Calculated properties

Crystal & Symmetry & System & Method & Remark & Atomic volume [Å³ per atom] & measured \\
\hline
C$_{6}$H$_{14}$Te$_{5}$ & C2, no. 5 & at 3 gigapascals & rVV10 & - & 12.4 & - \\
Ac1 In1 O1 Te2 & P4/nmm, no. 129 & - & MACE-MPA-0 (machine-learned potential) & - & 28.7 & - \\
Bi4 Cr1 Te7 & C2/m, no. 12 & biaxially strained by +1.6% in the (010) plane & DFT (r2SCAN) & - & 35.1 & - \\
Al3 La1 Pd2 Rh1 Y2 & Amm2, no. 38 & +1.5% uniaxial deformation along [001] & DFT (r2SCAN) & - & 20.4 & - \\
Co1 F6 Sn1 & R-3, no. 148 & - & N12 & - & 13.9 & volume 13.65 Å³/atom (diffraction) \\
SnC (tin carbide) & P6$_{3}$mc, no. 186 & -0.8% uniaxial deformation along [11-20] & DFT-LDA & - & 15.8 & - \\
Ge1 Pb1 Sn2 & P-6m2, no. 187 & biaxially strained by +1.6% in the (10-10) plane & DFT (PBEsol) & - & 33.7 & - \\
SOCl$_{2}$ (thionyl chloride) & P2$_{1}$/c, no. 14 & - & rev-vdW-DF2 & - & 23.1 & - \\
LaLuAl2O6 & P-3m1 & at 5 GPa & PET-OMat-S (machine-learned potential) & - & 12.2 & - \\
LuBr3 & P63/m & - & SevenNet-0+D3(BJ) (machine-learned potential) & - & 32.2 & - \\
Au1 Cu2 Mg1 & I-4m2, no. 119 & - & DFT (r2SCAN) & - & 14.4 & - \\
Al3 As7 B2 In2 & R3m, no. 160 & biaxially strained by -1% in the (0001) plane & DFT (r2SCAN) & - & 21.5 & - \\
CsCl-type MnPd & - & - & DFT (r2SCAN) & not the ground state & 15.1 & volume 15.63 Å³/atom (diffraction) \\
Cu3HgTe4 & P-43m & - & SevenNet-l3i5 (machine-learned potential) & - & 24.8 & - \\
Ag1 F6 Pt1 & R-3, no. 148 & at 4 gigapascals & DFT (r2SCAN) & - & 12.6 & - \\
Ag1 Au1 Ga2 Te8 & P-1, no. 2 & - & PET-MAD-S 1.6 (machine-learned potential) & - & 27.6 & - \\